InNbO4 (F-43m) by GGA-PBEsol (remark: without LO-TO splitting) → top zone-centre optical mode 976 cm-1; vs lab value: InNbO4 (P2/c): highest zone-centre phonon 817 cm⁻¹ (powder, Raman spectroscopy)
Ga4GeAs2Se (I-42m) by r²SCAN (remark: without LO-TO splitting) → top zone-centre optical mode 290 cm-1
ordered MoS1.5Se0.5 (Pm) by rVV10 (remark: without LO-TO splitting) → top zone-centre optical mode 427 cm-1
NbCo4Al (F-43m), +1.5% strain along [001], no Poisson relaxation by MACE-MPA-0 (machine-learned potential) (remark: without LO-TO splitting) → top zone-centre optical mode 326 cm-1
Rh2Ga2Sn (P-3m1) by PET-OMat-S (machine-learned potential) (remark: without LO-TO splitting) → top zone-centre optical mode 223 cm-1
FePt5 (Cmmm) by EAM (force field) (remark: without LO-TO splitting) → top zone-centre optical mode 200 cm-1
ordered TiNiGe0.5Si0.5 (R3m) by PET-OMat-S (machine-learned potential) (remark: without LO-TO splitting) → top zone-centre optical mode 336 cm-1
ordered Cd0.5Zn0.5Se0.5Te0.5 (I212121), at a pressure of 4 GPa by r²SCAN (remark: without LO-TO splitting) → top zone-centre optical mode 224 cm-1
ScNbO4 (C2/m) by GGA-PBEsol (remark: without LO-TO splitting) → top zone-centre optical mode 850 cm-1
ordered Mg0.5Cd0.5S0.5Te0.5 (R3m) by GGA-PBEsol (remark: without LO-TO splitting) → top zone-centre optical mode 276 cm-1
LaNi2Ge2 (I4/mmm) by HSE12 (remark: without LO-TO splitting) → top zone-centre optical mode 235 cm-1
wurtzite CdS (P63mc), +0.75% shear strain between [0001] and [1-100] by Stillinger-Weber (force field) (remark: without LO-TO splitting) → top zone-centre optical mode 384 cm-1; vs lab value: CdS (F-43m): highest zone-centre phonon 246 cm⁻¹ (film, 4.1 nm, 100 K, in situ resonant Raman)
CuPt-ordered InSb0.5As0.5 (R3m) by GGA-PBEsol (remark: without LO-TO splitting) → top zone-centre optical mode 203 cm-1
Ga2InAsSb2 (Imm2), +3% axial strain in the [001] direction by N12 (remark: without LO-TO splitting) → top zone-centre optical mode 224 cm-1
Zr6CSb (R-3) by HSE (remark: without LO-TO splitting) → top zone-centre optical mode 617 cm-1
NbTi5C6 (P-3m1) by GFN1-xTB (tight binding) (remark: without LO-TO splitting) → top zone-centre optical mode 631 cm-1
Ta2Si (P-3m1), -3% biaxial strain in the (10-10) plane by r²SCAN (remark: without LO-TO splitting) → top zone-centre optical mode 442 cm-1
NbRu2Al (Fm-3m), +0.5% uniaxial strain along [111] by r²SCAN (remark: without LO-TO splitting) → top zone-centre optical mode 308 cm-1
Ba4Y3LuO10 (Cm), (010) plane strained biaxially by -3% by r²SCAN (remark: without LO-TO splitting) → top zone-centre optical mode 725 cm-1
V7Cr (I4/mmm), (001) plane strained biaxially by +1.5% by PET-MAD-S 1.6 (machine-learned potential) (remark: without LO-TO splitting) → top zone-centre optical mode 259 cm-1
Ta2WC2Si (I4mm) by GGA-PBEsol (remark: without LO-TO splitting) → top zone-centre optical mode 684 cm-1
Cs2OsO2F4 (C2/m), -1.2% uniaxial strain along [001] by GGA-PBEsol (remark: without LO-TO splitting) → top zone-centre optical mode 928 cm-1
ZrGeO4 (I41/a), (001) plane strained biaxially by -1.5% by GGA-PBEsol (remark: without LO-TO splitting) → top zone-centre optical mode 789 cm-1; vs lab value: unstrained ZrGeO4 (I41/a): highest zone-centre phonon 802 cm⁻¹ (powder, Raman spectroscopy)
Co4Si (I4/m), -1% axial strain in the [001] direction by r²SCAN (remark: without LO-TO splitting) → top zone-centre optical mode 326 cm-1